First-principles data

Calculations on orthorhombic BiAuK₂ (space group Cmcm, orthorhombic) with r²SCAN yield a volume per atom of 35.5 Å³ per atom. With r²SCAN+rVV10, we obtain for orthorhombic Ag₂BaSiTe₄ (space group I222, orthorhombic) a volume per atom of 31.5 Å³ per atom. With r²SCAN, we obtain for orthorhombic Sc₃BO₆ (space group Cmc2₁, orthorhombic) a volume per atom of 10.1 Å³ per atom. Calculations on trigonal Mo₆TlO₁₇ (space group P3̄m1, trigonal) with r²SCAN yield a volume per atom of 15.6 Å³ per atom. Calculations on monoclinic Ti₂Fe₅Li₄O₁₂ (space group P2₁, monoclinic) with r²SCAN+U yield a volume per atom of 9.7 Å³ per atom. With r²SCAN, we obtain for Li2Ca4Si4O13 (space group P-1) a volume per atom of 12.3 Å³ per atom. Calculations on trigonal Sn₂MnI₆ (space group P3̄1m, trigonal) with optB88-vdW yield a volume per atom of 39.2 Å³ per atom. Calculations on hexagonal Ga₂ZnMg₃Tm₃ (space group P6̄2m, hexagonal) with r²SCAN yield a volume per atom of 21.5 Å³ per atom. Calculations on perovskite calcium hafnium oxide with HSE yield a volume per atom of 12.7 Å³ per atom. With r²SCAN, we obtain for rhombohedral La₂SeF₄ (space group R3̄m, rhombohedral) a volume per atom of 16.8 Å³ per atom. With r²SCAN, we obtain for tetragonal Al₅RhSc (space group P4/mmm, tetragonal) a volume per atom of 16.9 Å³ per atom. With r²SCAN, we obtain for cubic bismuth orthosilicate (space group I4̄3d, cubic) a volume per atom of 14.4 Å³ per atom. In experiments on it, the volume is 14.38 Å³/atom (diffraction).